Ni2B (space group No. 12), non-spin-polarized / DFT (r2SCAN) / theoretical density 8.12 g cm⁻³ / cohesive energy 5.44 eV/atom / N(EF) 0.43 per eV per atom [expt.: Ni2B (I4/mcm): density = 7.9 g/cm³ (298 K)]
CaFe4B4 (space group P42/n) / DFT (PBE) / E_form -0.37 eV/atom
FeGa3 (space group No. 136) / DFT (PBE) / volume per atom 16.1 A^3/atom [expt.: volume = 16.07 Å³/atom (diffraction)]
Cr2Nb4O13 (space group C2/m) / r2SCAN+U / magnetic moment per atom 0.00 μB/atom
Zr2BrCl3 (space group R3m) / HSEsol / magnetic moment per atom 0.00 μB/atom
Hf(HPO3)2 (space group No. 164) / r2SCAN+rVV10 / volume per atom 12.2 A^3/atom
RbPd2Br5 (space group No. 15) / r2SCAN+rVV10 / volume per atom 28.9 A^3/atom
GdAuCd (space group No. 189) / DFT (r2SCAN) / largest atom-resolved magnetic moment 7.16 μ_B / net magnetization 1.27 T / magnitude of the spin polarization at the Fermi level 1 % / ferromagnetic stabilization energy relative to the lowest competing magnetic order 9 meV per magnetic atom